First-principles data

| crystal | space group | functional | result | measured |
|---|---|---|---|---|
| Li2MnTe2 | P-3m1, #164 | HSE06 | calculated E_g^dir 2.82 eV | - |
| NaVN2 | R3 | HSE06 | calculated E_g^dir 2.21 eV | - |
| Tl2GeO3 | Cmce, #64 | HSE06 | calculated E_g^dir 3.13 eV | - |
| MoSe2 | P-6m2 | HSE06+D3 | calculated E_g^dir 2.13 eV; bandgap calculated with spin–orbit coupling (SOC) 1.58 eV; density 6.79 g/cm^3; ΔE vs. competing phases 52 meV atom⁻¹ | MoSe2 (2H, P63/mmc): smallest direct gap 1.6 eV; MoSe2 (P-6m2): optical gap 1.56 eV (film, 1 layer, micro-photoluminescence peak); MoSe2 (P63/mmc): density 6.9 g/cm³ |
| Ba4Ta2O9 | P63/m | r2SCAN | calculated E_g^dir 4.59 eV | - |
| In3AsSe3 | Pmn21, #31 | HSE06 | calculated E_g^dir 1.01 eV | - |
| PbBi2O4 | Pcc2 | HSE06 | calculated E_g^dir 2.51 eV | - |
| Cu2InBSe4 | I-4 | r2SCANh | calculated E_g^dir 1.66 eV; density 5.75 g/cm^3; ΔE vs. competing phases 28 meV atom⁻¹ | - |
| calcite-type aluminium orthoborate | - | HSE06 | calculated E_g^dir 8.07 eV | - |
| ZnCl2 (zinc dichloride) | P42/mnm, #136 | HSE06 | calculated E_g^dir 4.40 eV | - |
| Li2NbPN4 | Pc | HSE06 | calculated E_g^dir 3.72 eV | - |
| SrO2 (strontium dioxide) | I4/mmm, #139 | HSE06 | calculated E_g^dir 4.67 eV; bandgap calculated with spin–orbit coupling (SOC) 4.65 eV | - |
| CdZnO2 | P3m1, #156 | B3LYP | calculated E_g^dir 1.79 eV; density 6.02 g/cm^3; ΔE vs. competing phases 55 meV atom⁻¹ | - |
| Rb2MgCl4 | I4/mmm | HSE06 | calculated E_g^dir 6.59 eV | - |
| CuGa15As15At | Cm, #8 | r2SCANh | calculated E_g^dir 0.88 eV; density 5.47 g/cm^3; ΔE vs. competing phases 79 meV atom⁻¹ | - |
| LuAP (lutetium orthoaluminate) | - | HSE06 | calculated E_g^dir 7.74 eV; bandgap calculated with spin–orbit coupling (SOC) 7.70 eV; density 8.36 g/cm^3; ΔE vs. competing phases 15 meV atom⁻¹ | density 8.4 g/cm³ (298 K, Ce-activated) |